Computed values

HSE06 run on rhombohedral AsNaSeZr (R3m) finished: volume = 23.2 Å³/atom
r²SCAN+U run on AgVSiO5 (Imm2) finished: volume = 13.3 Å³/atom
r²SCAN+U run on CoGeF8 (P21/c) finished: volume = 12.2 Å³/atom
r²SCAN run on rhombohedral B4TiV (R-3m) finished: volume = 8.4 Å³/atom
r²SCAN+U run on orthorhombic AlCrNiO4 (Imma) finished: volume = 9.7 Å³/atom
r²SCAN+U+rVV10 run on rhombohedral Br3LiMn (R3c) finished: volume = 24.0 Å³/atom
PBE run on rhombohedral Au3Cd14Na2 (R-3m) finished: volume = 22.9 Å³/atom
LAK run on KMg4P3 (R-3m) finished: volume = 23.1 Å³/atom
r²SCAN run on Ag3F8 (P-1) finished: volume = 14.1 Å³/atom; vs experiment: Ag3F8 (P21/c): volume = 13.71 Å³/atom (diffraction)
PBE run on tetragonal CsF4H4I (I-4m2) finished: volume = 25.5 Å³/atom
r²SCAN+U run on orthorhombic FeO4P (Pbca) finished: volume = 15.9 Å³/atom; vs experiment: volume = 15.67 Å³/atom (295 K, diffraction)
r²SCAN+U run on trigonal Ba2MoNiO6 (P-3m1) finished: volume = 14.4 Å³/atom; vs experiment: Ba2MoNiO6 (Fm-3m): volume = 13.03 Å³/atom (diffraction)
r²SCAN run on Si3O4Br2Cl2 (I41) finished: volume = 29.3 Å³/atom
r²SCAN run on double perovskite Ba2MoO6Y finished: volume = 14.8 Å³/atom
r²SCANh run on NaLi2AuO2 (Pnnm) finished: volume = 12.1 Å³/atom
r²SCAN run on trigonal AuCd2GaO4 (P-3m1) finished: volume = 13.3 Å³/atom
r²SCAN run on hexagonal B6Nb2Zr (P6/mmm) finished: volume = 9.6 Å³/atom
r²SCAN+U run on cubic Br6Cs2FeV (Fm-3m) finished: volume = 30.8 Å³/atom
r²SCAN run on hexagonal FePd7 (P63/mmc) finished: volume = 14.7 Å³/atom
r²SCANh run on 4H-SZn (P63mc) finished: volume = 19.6 Å³/atom; vs experiment: volume = 19.81 Å³/atom (4-layer polytype, diffraction)
r²SCAN run on cubic CeF6Mg (Fm-3m) finished: volume = 17.8 Å³/atom
PBE run on triclinic Bi3CsF11Na (P1) finished: volume = 19.2 Å³/atom
PBE run on hexagonal Cu2LaMg (P63/mmc) finished: volume = 21.1 Å³/atom
r²SCAN run on Sr2ZnUO6 (P21/c) finished: volume = 13.8 Å³/atom